* Ni3Ir2Co5 (space group P3m1), on the lattice of Ru3Ir2Co5: vdW-DF-cx magnetic moment 1.1 μ_B/atom
* zinc-blende CdSe (space group F-43m): PBEsol average volume per atom 28 Å^3/atom; vs experiment: CdSe (P63mc): volume 28.05 Å³/atom (diffraction)
* LiTaTe2 (space group P63/mmc): mTASK calculated energy gap 1.0 eV
* Y2Ni2Si (space group Immm): MACE-MPA-0 (machine-learned potential) lowest optical phonon frequency at Γ (imaginary shown as negative) 122.7 cm^-1